First-principles data

compound & symmetry & method & volume [Å³/atom] & expt. \\
\hline
K$_3$AuGe$_4$ & Pmmn, #59 & PBEsol & 30 & volume 30.13 Å³/atom (diffraction) \\
PtRuPd$_2$Ni$_2$Si$_3$ & Amm2, #38 & MACE-MPA-0 (machine-learned potential) & 13 & - \\